According to PBE, manganese telluride (MnTe) in P6₃/mmc (-1.5% biaxial strain in the (0001) plane) has a volume of 23.8 Å^3/atom. Measurements on unstrained MnTe (Fm-3m) find a volume of 26.73 Å³/atom (diffraction).